{"compound": "MoHfN₂", "space_group": "P3, #143", "method": "r²SCAN", "electronic density of states near the Fermi level (within about 0.4 eV) [states/eV per atom]": 0.185}
{"compound": "In₄Ga₄SbAs₃Bi₄", "space_group": "R3m, #160", "method": "optB88-vdW", "remark": "doubtful: it includes the strain energy of another functional's geometry", "energy relative to the composition-weighted average of InGaSbBi and InGaAsBi in their R3m forms [meV per atom]": -2.361}
{"compound": "Bi₂Sb₂Se₃TeS₂", "space_group": "Cm, #8", "method": "SevenNet-l3i5+D3(BJ) (machine-learned potential)", "Voigt–Reuss–Hill shear modulus [GPa]": 15.11, "aggregate Young's modulus Y (VRH) [GPa]": 39.01, "highest Γ-point phonon frequency of the simulation cell [cm⁻¹]": 224.8, "energy relative to the composition-weighted average of Bi₂Sb₂Se₃Te₃ and Bi₂Sb₂Se₃S₃ in their Cm forms [meV per atom]": -12.40}
{"compound": "KCO₂", "space_group": "Pbam, #55", "method": "MACE-MPA-0 (machine-learned potential)", "atomic volume [Å³/atom]": 15, "observed": "volume 14.35 Å³/atom (diffraction)"}
{"compound": "In2Ga2P3As", "space_group": "Cmm2", "method": "r²SCAN", "incompressibility [GPa]": 73}
{"compound": "ordered GeTe₀.₅Se₀.₅", "system": "freestanding sheet", "method": "PW91", "remark": "doubtful: it includes the strain energy of another functional's geometry", "formation energy [eV per atom]": -0.1}
{"compound": "NiPd", "space_group": "Pmmn, #59", "system": "(100) face, 6.7 Å slab", "method": "vdW-DF-cx", "calculated band gap Eg [eV]": 0.0}
{"compound": "LuSi₂TaO₈", "space_group": "I4̄m2, #119", "method": "LDA", "calculated band gap Eg [eV]": 3.4}
{"compound": "SnSSe", "space_group": "P21/m", "system": "sheet, 1 layer", "method": "r²SCAN", "electron affinity χ [eV]": 5.2}
{"compound": "rock-salt scandium nitride", "system": "C_N, 1 in every 16 substituted", "method": "GGA-PBEsol", "remark": "doubtful: the moment doesn't fit the electron count, so bands are partly filled on this k-mesh", "net spin magnetic moment per cell [μ_B]": 0.778, "largest single-site spin moment (m_max) [μ_B]": 0.128}
{"compound": "Mn₂LaGe₂", "space_group": "I4/mmm, #139", "system": "(101) face, 3.8 Å slab", "method": "GGA-PBE", "magnetization M [μB per atom]": 1.3}
{"compound": "zinc sulfide", "space_group": "Cmc2₁, #36", "system": "As_S, -1% equibiaxial strain parallel to (101̄0), As doping level 6.25%", "method": "GGA-PBE", "length of lattice vector a [Å]": 3.808, "b-axis length [Å]": 6.774, "c [Å]": 6.244, "average of the 4 shortest interatomic distances from the doping site [Å]": 2.423, "atomic volume change ΔΩ/Ω0 [%]": 0.867}
{"compound": "AlInPAs", "space_group": "R3m, #160", "system": "(112̄0) face, 8.2 Å slab", "method": "r²SCAN", "calculated minimum direct band gap [eV]": 1.838}
{"compound": "L10 AuPd", "method": "r²SCAN", "direction-averaged ωp [eV]": 6.338, "Drude ħω_p (ab-plane component) [eV]": 6.518, "unscreened plasma frequency along c [eV]": 5.961, "ρ0λ averaged over transport directions [10⁻¹⁶ Ω m²]": 9.951, "bulk resistivity × MFP, basal plane [10⁻¹⁶ Ω m²]": 8.898, "bulk resistivity × MFP, c direction [10⁻¹⁶ Ω m²]": 13.04}
{"compound": "SnHf₂S₂Se₄", "space_group": "Cm, #8", "method": "SevenNet-l3i5+D3(BJ) (machine-learned potential)", "atomic volume [Å³/atom]": 24}
{"compound": "Ca2NI", "space_group": "R-3m", "system": "(11-20) surface, 3.8 Å film", "method": "RPBE", "electron affinity χ [eV]": 1.9}